Simulation summary

Task: estimate the AM05 result for Si4GeC3 (space group P-43m).
Answer: computed band gap 0.0 eV

Task: estimate the PW91 result for a neutral Ti-on-Na antisite in O3-NaTiO2 (space group R-3m) (28-atom cell) (remark: doubtful).
Answer: net spin moment of the cell 2.593 μB

Task: estimate the PBE result for the (110) surface of YScN2 (space group P4/mmm) (11.8 Å film).
Answer: ionization energy 3.2 eV

Q: What does PBEsol give for Pb4SnSe4Te(11-20) surface (space group R3m) (4.3 Å film)?
A: The surface energy is 0.3 J/m2.

Q: What does PBE give for a neutral Ca vacancy (site 2 of 2) in Ca3LaSi8 (space group P-4m2) (24-atom cell)?
A: The density of states within about 0.4 eV of the Fermi level is 0.337 states/eV per atom.

Task: estimate the r²SCAN result for Ag2CuIn (space group P3m1).
Answer: density of states within about 0.2 eV of the Fermi level 0.255 states/eV per atom and mean Fermi velocity 11.21 10⁵ m/s

Task: estimate the EAM (force field) result for Ti2CuAl (space group Pmmm) (remark: doubtful: it relaxed to a cell whose proportions differ from the given one's by over 8%).
Answer: lowest optical phonon at the zone centre (negative if imaginary) 106.3 cm⁻¹

Task: estimate the PBE result for Li8Se3S (space group Pm-3m).
Answer: volume 17 Å³/atom

Task: estimate the EAM (force field) result for CoPtNi(11-20) surface (space group P3m1) (6.5 Å film).
Answer: surface energy 2.5 J/m2

Q: What does PBEsol give for InVO3(0 0 1) surface (space group Pnma) (7.8 Å film)?
A: The density of states within about 0.2 eV of the Fermi level is 0.371 states/eV per atom, the spin polarisation near the Fermi level is 91.99 % and the largest spin moment on one atom is 1.304 μB.

Task: estimate the PBE result for Li2ZnSi3(11-20) surface (space group P3m1) (8.1 Å film).
Answer: surface energy 0.8 J/m2

Q: What does r²SCAN give for a P-on-Sb substitution (P(Sb)) in zinc blende aluminium antimonide (1 in 16)?
A: The substitution energy is -0.6 eV.

Q: What does PBEsol give for a thin film exposing the (010) face of Ag2InSn (about 10 Å thick (on the ordered crystal's own axes), with Au for the outermost In)?
A: The work function is 4.4 eV.

Q: What does PBE give for ordered InTe0.5Se0.5(1 1 0) surface (space group P4/mmm) (6.1 Å film)?
A: The mean distance to the nearest neighbour is 2.921 Å, the distance between the film's outermost nuclei is 3.567 Å and the shortest distance between two atoms is 2.759 Å.

Q: What does PBEsol give for a Pb-on-Al substitution (Pb(Al)) (site 5 of 6) in Al6PAs5 (space group P3m1) (1 in 18)?
A: The lattice constant a is 4.019 Å, the lattice constant c is 19.72 Å, the mean distance from the doped site to its 4 nearest neighbours is 2.750 Å and the change in volume per atom is 2.189 %.

Task: estimate the LDA result for In2GaAs3(1 0 0) surface (space group I-4m2) (6.2 Å film).
Answer: mean distance to the nearest neighbour 2.527 Å, distance between the film's outermost nuclei 4.772 Å and shortest distance between two atoms 2.435 Å

Task: estimate the r²SCAN result for CaPd2Ge2 (space group I4/mmm).
Answer: density of states within about 0.2 eV of the Fermi level 0.488 states/eV per atom

Q: What does PET-OMAD-S (machine-learned potential) give for InGaS3(0 1 0) surface (space group Cm) (5.7 Å film)?
A: The surface energy is 0.2 J/m2.

Q: What does PET-MAD-S 1.6 (machine-learned potential) give for ordered TiGa0.5Al0.5(1 1 0) surface (space group Pmmm) (6.9 Å film)?
A: The surface energy is 1.8 J/m2.

Q: What does PBE+D3(BJ) give for the (10-10) facet of zincite (zinc(II) oxide) (11.4 Å film) (remark: doubtful: it includes the strain energy of another functional's geometry)?
A: The surface energy is 1.1 J/m2.

Q: What does PBE give for rock-salt HfN (space group Fm-3m)?
A: The bulk modulus is 265 GPa.
In the lab, HfN (Fm-3m) shows a bulk modulus of 306 GPa (rock salt).

Q: What does r²SCAN give for PtNiGe(1 0 0) surface (space group Pmmn) (7.0 Å film)?
A: The density of states within about 0.2 eV of the Fermi level is 0.657 states/eV per atom.

Task: estimate the r²SCAN+D3(BJ) result for a two-dimensional (2D) nanosheet of BiSbSe2Te (space group R3m) (2 layers).
Answer: computed band gap 0.9 eV
In the lab, bulk BiSbSe2Te (alloy, R-3m) shows a band gap of 0.26 eV (5 K, onset of infrared transmittance).

Task: estimate the PBEsol result for a Pb-on-In substitution (Pb(In)) in a sheet of ordered In0.5Ga0.5Se (1 in 9) (remark: doubtful).
Answer: work function 4.6 eV